We ran GFN1-xTB (tight binding) on rutile-type RuO2 (+2.4% equibiaxial strain in (001)) and found that its atomic volume is 10.9 Å³/atom. Experimentally, unstrained RuO2 (P42/mnm) has a volume of 10.46 Å³/atom (diffraction). We ran GGA-PBEsol on B1 SnC and found that its atomic volume is 13.4 Å³/atom. When Li2PdIn (space group F-43m) (at p = 5 GPa) is calculated with r2SCAN+SOC, the atomic volume is 15.0 Å³/atom. When HfTaNb2N4 (space group P3m1) is calculated with GGA-PBEsol, the atomic volume is 10.9 Å³/atom. When hexagonal GaTe (space group P63/mmc) is calculated with PBE+D3(BJ), the atomic volume is 29.9 Å³/atom. In experiments on GaTe (C2/m), the volume is 29.94 Å³/atom (diffraction). When CdMn4S5 (space group R-3m) (+0.75% equibiaxial strain in (0001)) is calculated with MACE-MPA-0 (machine-learned potential), the atomic volume is 18.1 Å³/atom. When orthorhombic Ta3N5 (+1.6% equibiaxial strain in (001)) is calculated with GGA-PBE, the atomic volume is 13.3 Å³/atom. When unstrained Ta3N5 (Cmcm) is measured, the volume is 12.73 Å³/atom (diffraction). We ran SevenNet-0 (machine-learned potential) on Ta3VS10 (space group P4mm) (at p = 2 GPa) and found that its atomic volume is 32.1 Å³/atom. We ran revPBE on InGa3N4 (space group Cm) and found that its atomic volume is 13.2 Å³/atom. When Ga3N2P (space group P3m1) is calculated with PET-OMat-S (machine-learned potential), the atomic volume is 14.4 Å³/atom. We ran GGA-PBEsol on TaNbP2 (space group C2) (ordered, space group Imm2) and found that its atomic volume is 15.5 Å³/atom. When Ta3NbTi2C6 (space group Pm) (+0.75% equibiaxial strain in (001)) is calculated with GGA-PBE, the atomic volume is 11.0 Å³/atom. When HfZrSe4 (space group I-4m2) (+1.5% uniaxial strain parallel to [001]) is calculated with PET-OMat-S+D3(BJ) (machine-learned potential), the atomic volume is 25.6 Å³/atom. When MnCoNi6 (space group P4/mmm) (-2% uniaxial strain parallel to [001]) is calculated with MACE-MPA-0 (machine-learned potential), the atomic volume is 11.2 Å³/atom. When KNa2Cl3 (space group Immm) is calculated with GGA-PBEsol, the atomic volume is 24.7 Å³/atom. We ran DFT-LDA on Sn2Ga2Te5 (space group P-3m1) and found that its atomic volume is 27.9 Å³/atom. When ZrSi3O8 (space group C2) is calculated with GGA-PBEsol, the atomic volume is 18.0 Å³/atom. We ran GGA-PBEsol on CuAu-ordered GaAlN2 (space group P-4m2) (at p = 12 GPa) and found that its atomic volume is 10.3 Å³/atom. When SnWO5 (space group Pm) (-3.6% uniaxial strain parallel to [001]) is calculated with GGA-PBE, the atomic volume is 13.7 Å³/atom. We ran PET-OMAD-S (machine-learned potential) on Li6In5Al (space group P3m1) and found that its atomic volume is 18.7 Å³/atom. We ran GGA-PBEsol on rock-salt HfN and found that its atomic volume is 11.4 Å³/atom. In the lab, it shows a volume of 11.53 Å³/atom (diffraction). When HfZr2TaO8 (space group P-4m2) is calculated with SevenNet-0 (machine-learned potential), the atomic volume is 11.4 Å³/atom. We ran PBE+rVV10L on Zn3P2 (space group Pn-3m) and found that its atomic volume is 18.4 Å³/atom. Measurements on Zn3P2 (P42/nmc) find a volume of 18.59 Å³/atom (diffraction). When PtCo3V2Si2 (space group Pm) is calculated with PET-OMat-S (machine-learned potential), the atomic volume is 12.5 Å³/atom. When HfTi4N5 (space group R-3m) (+2% equibiaxial strain in (0001)) is calculated with GFN1-xTB (tight binding), the atomic volume is 9.6 Å³/atom. When TlGaSeTe (space group R3m) is calculated with DFT-LDA, the atomic volume is 29.0 Å³/atom. When W3MoS4Se4 (space group Pm) is calculated with GFN1-xTB (tight binding), the atomic volume is 18.0 Å³/atom. We ran PET-OMat-S (machine-learned potential) on Nb2VN3 (space group Pmn21) and found that its atomic volume is 10.3 Å³/atom. When Ag2PbGeS4 (space group Fmm2) is calculated with GGA-PBEsol, the atomic volume is 23.2 Å³/atom. We ran DFT-LDA on CuSnO2 (space group P4mm) and found that its atomic volume is 14.9 Å³/atom. We ran GGA-PBE on MgHfHg6 (space group P-6m2) (-2.25% uniaxial strain parallel to [0001]) and found that its atomic volume is 22.2 Å³/atom. When forsterite (Mg2SiO4) (space group Pnma) (-4.5% uniaxial strain along [100]) is calculated with rigid-ion Morse (force field), the atomic volume is 10.3 Å³/atom. Measurements on unstrained Mg2SiO4 (Pnma) find a volume of 10.37 Å³/atom (295 K, diffraction).